DFT results

## IrAg2Zn5 [C2/m], neutral Ag-on-Ir antisite, 32-atom cell
r²SCAN results
mean outward displacement of first-shell atoms from the defect site: 0.066 angstrom
maximum host-atom displacement: 0.087 angstrom

## ZnLaSi (100) [I-4m2], 8.5 Å film
r²SCAN results
calculated band gap: 0.00 eV

## tetragonal TiSrO<sub>3</sub> [I4/mcm], substitutional fluorine impurity at the oxygen site (6-fold site), 1 in 24
PBEsol results
remark: doubtful
cell spin magnetic moment: 0.418 Bohr magnetons
maximum local spin moment: 0.054 Bohr magnetons

## CdMgSSe [P3m1], neutral hydrogen in an interstitial position, 48-atom cell
r²SCAN results
maximum host-atom displacement: 0.517 angstrom

## PtIrCaSi<sub>2</sub> [P4/nmm], neutral platinum-on-iridium antisite, 30-atom cell, from the pure elements
r²SCAN results
formation energy: -0.03 eV

## PuOBr [P4/nmm], (100) surface, 6.1 Å film
PBEsol results
remark: doubtful
work function: 3.33 eV

## Cd<sub>3</sub>Mg<sub>2</sub>Se<sub>2</sub>Te<sub>3</sub> (010) [Imm2], 6.7 Å film
r²SCAN+rVV10 results
ionization potential (IP): 5.71 eV

## InClBr2 [C2]
r²SCAN+D3(BJ) results
calculated band gap: 3.26 eV

## 2H-Ag, copper at a substitutional site, 1 in 36
AM05 results
DOS within ~0.4 eV of E<sub>F</sub>: 0.289 states/eV per atom

## BiAlCa<sub>2</sub>O<sub>6</sub> (010) [P2<sub>1</sub>/c], 11.1 Å film
HSE06 results
CBM depth below vacuum: 4.79 eV

## Al<sub>2</sub>SiTe (110) [I-42d], 6.3 Å film
r²SCAN results
E<sub>surf</sub>: 0.77 J/m^2

## AgSCO<sub>3</sub>F<sub>3</sub> [R-3]
r²SCAN+D3(BJ) results
V/N: 13.8 Å^3/atom
measured: volume = 14.78 Å³/atom (100 K, diffraction)

## Ga<sub>4</sub>InP<sub>3</sub>As<sub>2</sub> [Imm2]
PET-MAD-S 1.6 (machine-learned potential) results
Hill shear modulus: 41.45 GPa
polycrystalline Young's modulus (Hill): 103.5 GPa
highest phonon frequency at q = 0 for the cell used in the calculation: 361.7 cm⁻¹
ν<sub>VRH</sub>: 0.248
empirical-model Hv: 6.259 GPa
longitudinal acoustic velocity (polycrystalline average): 5.110 km s⁻¹

## RuK<sub>2</sub>Br<sub>6</sub> [C2/m]
r²SCAN results
V/N: 30.9 Å^3/atom

## GaCoB<sub>2</sub>O<sub>6</sub> [R-3]
DD-r²SCANH results
calculated max. energy gap near E<sub>F</sub>: 5.196 eV
calculated E<sub>LUMO</sub> − E<sub>HOMO</sub>: 5.196 eV

## Sc<sub>2</sub>BaS<sub>3</sub> (11-20) [P-3m1], 7.6 Å film
r²SCAN+SOC results
work function: 2.22 eV